DFT results

GGA-PBEsol predicts that VNb2TaO8 in P2/m (-0.5% biaxial strain in the (100) plane) has a net magnetic moment of 0.19 μB per atom.
DFT-LDA gives Fe6ZrGe6 in P6/mmm, hexagonal a net magnetic moment of 0.65 μB per atom.
GGA-PBEsol predicts that AlCuCo in Imma, orthorhombic has a net magnetic moment of 0.32 μB per atom.
revTPSS predicts that MnZnTe2 in Pmmm, orthorhombic has a net magnetic moment of 0.00 μB per atom.
TPSS predicts that PdCo2 in P4/mmm, tetragonal (in the Co2Cu lattice) has a net magnetic moment of 1.37 μB per atom.
DFT-LDA gives Ni2FeMnP2 in Pmn2_1, orthorhombic (uniaxial [100] strain of -2%) a net magnetic moment of 0.56 μB per atom.
GGA-PBE gives InMnF4 in P-43m (remark: not the ground state) a net magnetic moment of 0.69 μB per atom.
GGA-PBEsol gives FeAl2O4 in Fd-3m a net magnetic moment of 0.00 μB per atom.
WC predicts that O3-potassium chromium disulfide (ferromagnetic (10-11) sheets with alternating magnetization) has a net magnetic moment of 0.00 μB per atom.
PW91 predicts that CoOs in Pm-3m, cubic has a net magnetic moment of 0.71 μB per atom.
HSE03 gives Ti2NdCsO6 in P4/mmm, tetragonal a net magnetic moment of 0.30 μB per atom.
vdW-DF-cx predicts that NiFeMn in I4mm, tetragonal has a net magnetic moment of 0.00 μB per atom.
WC gives VNb4TaN6 in P4/mmm, tetragonal a net magnetic moment of 0.08 μB per atom.
r²SCAN gives MnK6O4 in P6_3mc, hexagonal a net magnetic moment of 0.00 μB per atom.
WC predicts that rhombohedral lanthanum cobaltite has a net magnetic moment of 0.30 μB per atom. In the lab, LaCoO3 (perovskite, pseudocubic) shows a saturation moment per atom of 0.7 μB (10 K, per Co, at 25 kOe in plane; epitaxial film, tensile-strained on SrTiO3/Si(100), SQUID magnetometry).
r²SCAN predicts that Fe2NaF7 in Cmmm, orthorhombic has a net magnetic moment of 0.00 μB per atom.
GGA-PBEsol predicts that Mg6CoNi2 in P2 (+2% biaxial strain in the (001) plane, other dimensions held) has a net magnetic moment of 0.10 μB per atom.
GGA-PBEsol gives NiFeB2 in Amm2, orthorhombic (uniaxial strain ∥ [010]: +2%, transverse dimensions constant) a net magnetic moment of 0.26 μB per atom.
GGA-PBEsol predicts that C1b PtMnSb has a net magnetic moment of 1.35 μB per atom. When it is measured, the saturation moment per atom is 1.38 μB (C1b, 0 K, slowly cooled from 850 C, ordered).
RPBE predicts that NiFeO2 in C2/m, monoclinic (uniaxial [010] strain of -0.5%) has a net magnetic moment of 0.00 μB per atom.
GGA-PBE gives Mn6PtNi in P4/mmm a net magnetic moment of 0.30 μB per atom.
r²SCAN predicts that Pb2Ni2CaO7 in Cmc2_1, orthorhombic has a net magnetic moment of 0.00 μB per atom.
WC predicts that NiAs-type CrSb in P63/mmc (+1% uniaxial strain along [11-20]) has a net magnetic moment of 1.40 μB per atom.
DFT-LDA gives NiCrAs in P-62m, hexagonal a net magnetic moment of 0.97 μB per atom. In experiments on it, the net moment is 0.37 μB/atom (at 4.2 K, from magnetisation, by an Arrott plot, on a polycrystal).